First-principles data

Formula; Space group; Case; Theory; Remark; Result; experiment
GdAgCl4; Pbcn; -; PBE+U; -; cell volume per atom 28.2 Å3/atom; -
InAl2N3; Cmc2_1, No. 36; +2% biaxial strain in the (001) plane, other dimensions held; PBEsol; -; theoretical minimum direct band gap 1.956 eV; -
TiTaRuCo5; Pmm2, No. 25; -1% biaxial strain in the (100) plane; r2SCAN; -; "distance from Ti to its farthest first-shell neighbor 2.592 Å; out-of-plane strain ε⊥ for the (100) orientation 1.022 %"; -
NbVO5; Cm, No. 8; +4.5% shear strain between [010] and [100]; PBE; -; theoretical minimum direct band gap 1.932 eV; -
Na2LiInF6; Fm-3m; -; PBE; -; cell volume per atom 13.6 Å3/atom; -
MgZnO2; R3m, No. 160; at 0.5 GPa; PBE0@PBE; -; theoretical minimum direct band gap 4.200 eV; MgZnO2 (alloy, P63mc): band gap 4.5 eV (film)
Sr2FeO3F; P4/nmm, No. 129; -; PBE+U; -; theoretical lowest unoccupied minus highest occupied band energy on the Brillouin-zone sampling grid (can exceed the band gap, 0 if smaller than 0.1 eV) 2.88 eV; -
TiCo2Al; P4/mmm, No. 123; -; EAM (force field); doubtful: it relaxed to a cell whose proportions differ from the given one's by over 8%; "C11 175.9 GPa; C12 23.72 GPa; C13 114.1 GPa; C33 174.2 GPa; C44 67.41 GPa"; -
chalcopyrite silver gallium selenide; -; -; PET-MAD-S 1.6 (machine-learned potential); -; cell volume per atom 24.9 Å3/atom; volume 24.42 Å³/atom (diffraction)
Al5P2As3; R3m, No. 160; -1% biaxial strain in the (0001) plane; PBE+D3(BJ); -; theoretical minimum direct band gap 2.269 eV; -
TiMo3N4; P-3m1, No. 164; -; LDA; -; electronic DOS in a window of about ±0.2 eV centered on the Fermi energy 0.411 states/eV per atom; -
InSb3Te6; Cm, No. 8; +3.6% shear strain between [001] and [010]; r2SCAN+D3(BJ); -; "strain energy per atom 2.732 meV/atom; tangential stress 0.749 GPa"; -